Formula  Space group  Case  Functional  Result  experiment
NbCu2CsS4  Ama2, #40  -  DFT (PBE)  average volume per atom 26.6 Å^3/atom  -
CdHg2Te3  Cmc21, #36  -  r2SCAN+rVV10  calculated density 7.14 g/cm^3; decomposition energy ΔEd (compound minus competing phases) 10 meV atom⁻¹; cohesive energy 1.99 eV atom⁻¹  -
AgBiCdO4  P2/m  no spin  r2SCAN+rVV10  calculated bandgap 0.00 eV  -
CaAuZn  Pnma  -  DFT (PBE)  calculated density 7.69 g/cm^3; decomposition energy ΔEd (compound minus competing phases) -39 meV atom⁻¹; cohesive energy 2.65 eV atom⁻¹; N(EF) 0.54 per eV per atom  -
CoFeSi  Pnma, #62  -  r2SCAN meta-GGA  average volume per atom 11.0 Å^3/atom  -
CaLa2Ag2  P4/mbm  -  r2SCAN meta-GGA  magnetic moment per atom 0.00 Bohr magnetons per atom  -
CoLu2Si3  P6/mmm, #191  -  r2SCAN meta-GGA  heat of formation -0.72 eV atom⁻¹  -
Ni3O4  Fd-3m  -  r2SCAN+U  largest atomic magnetic moment 1.85 μB; magnetic polarization J 0.00 T; magnitude of the spin polarization at the Fermi level 100 %; E(lowest non-FM order) − E(FM) -62 meV per magnetic atom  -
rosiaite-type CaSb2O6  -  -  HSE06 hybrid DFT  calculated bandgap 4.89 eV  band gap 5.0 eV (powder, optical)
Be2MgN2  P-3m1, #164  -  r2SCAN, harmonic  lowest Γ-point optical phonon frequency (r2SCAN, negative if imaginary) 329 cm-1; r2SCAN frequency of the highest-lying Γ phonon before the LO-TO correction 812 cm-1; r2SCAN frequency of the softest cell-doubling mode (imaginary shown as negative) 216 cm-1; r2SCAN most negative phonon frequency (0 if no imaginary modes) 0 cm-1; ω_max (r2SCAN) 981 cm-1; centre of gravity of the r²SCAN vibrational density of states 562 cm-1  -
PdMnF4  P-421m, #113  -  r2SCAN+U  calculated density 4.83 g/cm^3; decomposition energy ΔEd (compound minus competing phases) 18 meV atom⁻¹  -
Al4CaNa  Pmma, #51  -  r2SCAN meta-GGA  magnetic moment per atom 0.00 Bohr magnetons per atom  -